When Cu4HgS8Si2Zn (space group P-42m, No. 111) is calculated with r2SCAN, the total magnetic moment per atom is 0.00 μ_B/atom. When Ga3Zr2 (space group Fdd2, No. 43) is calculated with r2SCAN+rVV10, the total magnetic moment per atom is 0.00 μ_B/atom. When Ba2CoGe2O7 (space group P-421m, No. 113) is calculated with HSE06, the total magnetic moment per atom is 0.00 μ_B/atom. Measurements on it find a saturation moment per atom of 0.2583 μB (in a saturating field, along c, 0.5 K, pulsed-field magnetization). When AlNi2Si3 (space group P-4m2, No. 115) is calculated with r2SCAN, the total magnetic moment per atom is 0.00 μ_B/atom. When Cu8Ge (space group I4/mmm, No. 139) is calculated with r2SCAN, the total magnetic moment per atom is 0.00 μ_B/atom. We ran r2SCAN+U on BIn11O48W12 (space group Cmm2, No. 35) (remark: the magnetic order is undecided) and found that its total magnetic moment per atom is 0.08 μ_B/atom. We ran r2SCAN+U on Mg8V5O16 (space group P-1) and found that its total magnetic moment per atom is 0.00 μ_B/atom. When Zn3WO6 (space group R3) is calculated with r2SCAN, the total magnetic moment per atom is 0.00 μ_B/atom. When AlAs16Mg8Sn7 (space group I-4, No. 82) is calculated with r2SCAN, the total magnetic moment per atom is 0.00 μ_B/atom. We ran r2SCAN on Cu2LaZn9 (space group I41/amd, No. 141) and found that its total magnetic moment per atom is 0.00 μ_B/atom. When BiInPb3 (space group P21/m, No. 11) is calculated with r2SCAN+rVV10, the total magnetic moment per atom is 0.00 μ_B/atom. When α-quartz germanium dioxide (space group P3221, No. 154) is calculated with r2SCAN, the total magnetic moment per atom is 0.00 μ_B/atom. We ran r2SCAN on Bi5NaO8 (space group P-1, No. 2) and found that its total magnetic moment per atom is 0.00 μ_B/atom. When normal spinel lithium tetrachlorozincate is calculated with r2SCAN, the total magnetic moment per atom is 0.00 μ_B/atom. We ran PBEsol on TaNbW (space group Fmm2) and found that its total magnetic moment per atom is 0.00 μ_B/atom. We ran r2SCAN+U+rVV10 on CuV(PO4)2 (space group P-1) and found that its total magnetic moment per atom is 0.00 μ_B/atom.